Computed values

With GGA-PBEsol, we obtain for gamma-magnesium orthogermanate an atomic volume of 10.1 Å³/atom. Measurements on Mg2GeO4 (Fd-3m) find a volume of 10.01 Å³/atom (diffraction).

Calculations on ordered Ti2CGe0.5Sn0.5 (11-20) (P-6m2) (7.8 Å thick film) with HSE yield a calculated VBM–CBM gap of 0.00 eV.